First-principles data

Y2PtGa3 in Cm, no. 8 / r²SCAN / calculated band gap E_g: 0.00 eV
MgScNO in P4/mmm, at 7.5 GPa / WC / calculated band gap E_g: 0.73 eV
Bi2Ti4O11 in C2/m / r2SCAN+SOC / cell volume per atom: 12.2 Å3/atom [experimental value: volume = 12.24 Å³/atom (diffraction)]
LuO3 in Cmcm, -2% biaxial strain in the (001) plane / r²SCAN / lattice parameter a: 3.781 Å / b lattice parameter: 12.72 Å / length of lattice vector c: 3.655 Å / density: 8.425 g cm⁻³ / average nearest-neighbour interatomic distance: 1.734 Å / distance from lutetium to the closest atom in its first coordination shell: 2.144 Å